According to DFT-r2SCAN, Cd5SeTe4 in I4/mmm has a unit-cell edge length a of 4.244 Å, a c lattice constant of 30.24 Å, a volumetric mass density of 7.020 g/cm3, an average nearest-neighbor distance ⟨d_NN⟩ of 2.931 Å, a d_min(Se–first shell) of 2.817 Å and a largest Se–ligand distance in the first coordination shell of 3.001 Å.
At the PET-OMat-S (machine-learned potential) level, KLuSTe in R3m shows a cell volume per atom of 29.7 Å3/atom.
According to DFT-PBEsol, ZnSiO3 in Cm has a cell volume per atom of 10.0 Å3/atom. In experiments on ZnSiO3 (C2/c), the volume is 11.05 Å³/atom (diffraction).
At the optB88-vdW level, NbSn3S8 in Cmmm (at 1.5 GPa) shows an electronic density of states near the Fermi level (within about 0.4 eV) of 0.467 states/eV per atom.
At the DFT-r2SCAN level, SnCdO2 in P4mm (on the lattice of SnZnO2) shows a computed minimum direct band gap of 1.306 eV.
According to DFT-r2SCAN, sphalerite (ZnS) has a cell volume per atom of 19.6 Å3/atom. In the lab, it shows a volume of 20.51 Å³/atom (diffraction).
According to DFT-PBE, SrYZnTaO6 in F-43m has a computed minimum direct band gap of 2.879 eV.
At the DFT-PBE level, Ti2CSi in Pmmn shows an electronic density of states near the Fermi level (within about 0.2 eV) of 0.391 states/eV per atom.
At the DFT-r2SCAN level, Zn7SeSTe5 in Cm shows a volumetric mass density of 5.453 g/cm3, an average nearest-neighbor distance ⟨d_NN⟩ of 2.519 Å, a unit-cell edge length a of 18.25 Å, a unit-cell parameter b of 4.215 Å, a c lattice constant of 10.28 Å and a conventional unit-cell parameter β of 111.7 degrees.
According to PET-OMat-S (machine-learned potential), PtCoNi6 in P4/mmm has a bulk modulus of 203 GPa.
At the DFT-PBE level, Sr3SSe2 in P-6m2 shows a conduction-band effective mass of 0.62 m0.
According to DFT-PBE, GeSc2Se4 in I-4m2 has an E_f of -1.20 eV atom⁻¹.
According to GW (G0W0 from PBE), LiSbSe2 in Cm (+3% biaxial strain in the (001) plane) (remark: doubtful: the step to a band edge, which was taken from another method's bands, may not hold here) has a computed minimum direct band gap of 0.387 eV.
At the DFT-PBEsol level, Nb2C in P-3m1 (+1.6% biaxial strain in the (0001) plane) (remark: without LO-TO splitting) shows a top zone-centre optical mode of 612 cm⁻¹.
At the MS2 level, Ni2GeSi in Pmc21 shows an electronic density of states near the Fermi level (within about 0.2 eV) of 0.291 states/eV per atom.
According to PBE+D3(BJ), MoReS4 in P-6m2 has a volumetric mass density of 6.674 g/cm3, an average nearest-neighbor distance ⟨d_NN⟩ of 2.398 Å, a unit-cell edge length a of 3.143 Å, a c lattice constant of 11.93 Å and a mean bond length between the S site and its 3 nearest neighbours of 2.398 Å.
At the DFT-PBEsol level, BaS2 in C2/c (+3% biaxial strain in the (001) plane, other dimensions held) shows an average nearest-neighbor distance ⟨d_NN⟩ of 2.465 Å, a d_min(Ba–first shell) of 3.159 Å and a largest Ba–ligand distance in the first coordination shell of 3.269 Å.
According to PBE+D3(BJ), SrGe2 in P-3m1 has an E_f of -0.56 eV atom⁻¹.
At the DFT-PBEsol level, Pb4HfZrSn2O12 in Amm2 (+1% biaxial strain in the (100) plane) shows a largest O–ligand distance in the first coordination shell of 2.247 Å and a lattice strain perpendicular to the (100) planes of -0.604 %.
According to DFT-HSE06, Y2Sc5InN8 in Cmmm (+0.75% shear strain between [010] and [001]) has a computed minimum direct band gap of 1.496 eV.
At the BLYP level, RhCo4Ni in P3m1 (+2.25% uniaxial strain along [1-100], other dimensions held) shows an electronic density of states near the Fermi level (within about 0.2 eV) of 1.231 states/eV per atom, an electron spin polarization in an energy window around E_F of -51.67 % and a maximum site-projected spin moment of 1.724 Bohr magnetons.
At the DFT-r2SCAN level, a nanosheet of NbReS4 shows an electron affinity χ of 4.63 eV.
At the DFT (LDA) level, Zr3N4 in I-43d shows a mean high-frequency relative permittivity of 7.345.
According to MACE-MPA-0 (machine-learned potential), Li4GeO4 in Cmcm has a cell volume per atom of 10.1 Å3/atom. Experiment gives it a volume of 9.60 Å³/atom (diffraction).